Mg4Nb2O9 (space group P63/m) by PBEsol => formation energy per atom -2.75 eV atom⁻¹; vs observed: Mg4Nb2O9 (P-3c1): formation enthalpy = -4424 kJ/mol (powder, DSC heat of reaction of MgO with Nb2O5)
monoclinic TlAgRb2I4 (space group P2/m) by r2SCAN+rVV10+SOC => formation energy per atom -1.22 eV atom⁻¹